{"compound": "Rb₃GaO₃", "space_group": "No. 12", "method": "HSE", "atomic volume [A^3/atom]": 20}
{"compound": "CuIn2", "space_group": "Cmce", "method": "r²SCAN", "volumetric mass density [g/cm^3]": 8.02, "energy relative to competing phases [meV per atom]": 22, "cohesive energy [eV per atom]": 2.95, "electronic DOS g(EF) [per eV per atom]": 0.32}
{"compound": "CsZnF3", "space_group": "P63/mmc", "method": "r²SCAN", "volumetric mass density [g/cm^3]": 4.72, "energy relative to competing phases [meV per atom]": 10, "cohesive energy [eV per atom]": 3.73}
{"compound": "bismuth thiobromide", "space_group": "No. 59", "method": "HSE06+D3", "theoretical electronic band gap [eV]": 2.1, "lab value": "BiSBr (SbSI type, Pnma): band gap = 1.88 eV"}
{"compound": "RbTlS", "space_group": "No. 156", "method": "HSE", "theoretical smallest direct gap [eV]": 2.25}
{"compound": "LiSn₂As₂", "space_group": "No. 166", "method": "r²SCAN+rVV10", "atomic volume [A^3/atom]": 23}
{"compound": "Pb₄Se₃Cl₂", "space_group": "No. 164", "method": "r²SCAN+rVV10", "volumetric mass density [g/cm^3]": 7.11, "energy relative to competing phases [meV per atom]": 40, "cohesive energy [eV per atom]": 3.46}
{"compound": "BaB2S4", "space_group": "I422", "method": "r²SCAN+rVV10", "atomic volume [A^3/atom]": 21, "lab value": "BaB2S4 (Cc): volume = 20.99 Å³/atom (diffraction)"}
{"compound": "Ti₂V₂AlC₂N", "space_group": "No. 194", "method": "r²SCAN", "volumetric mass density [g/cm^3]": 5.02, "cohesive energy [eV per atom]": 6.34, "electronic DOS g(EF) [per eV per atom]": 0.193}
{"compound": "rock-salt stannous telluride(111) slab", "method": "r²SCAN+rVV10", "surface formation energy [J m-2]": 0.4}
{"compound": "CsSrPS4", "space_group": "Pnma", "method": "DD-r²SCANH with spin-orbit coupling", "theoretical electronic band gap [eV]": 4.8}
{"compound": "CsCu₂InTe₃", "space_group": "No. 40", "method": "HSE", "theoretical smallest direct gap [eV]": 0.40, "theoretical Eg (with SOC) [eV]": 0.33}
{"compound": "Cs₃Tl₄Ca₂Cl₁₁", "space_group": "No. 44", "method": "HSE06 with spin-orbit coupling", "HSE06 band gap including spin-orbit coupling [eV]": 3.70, "VB-edge spin splitting Δv from HSE06 [meV]": 7, "HSE06 spin-splitting energy ΔE at the CBM [meV]": 173, "valley splitting at the valence band maximum (HSE06) [meV]": 0.000, "Eg^dir − Eg (HSE06+SOC) [eV]": 0.23}
{"compound": "potassium tetraperoxotantalate(V)", "space_group": "No. 121", "method": "r²SCAN", "atomic volume [A^3/atom]": 15}
{"compound": "LiNiAs", "space_group": "No. 62", "method": "r²SCAN, for the best-conducting or the mean polarisation", "lowest plasmon resonance energy (max-conductivity or avg. polarization) [eV]": 18.44}
{"compound": "SrS4", "space_group": "C2", "method": "r²SCAN", "atomic volume [A^3/atom]": 27}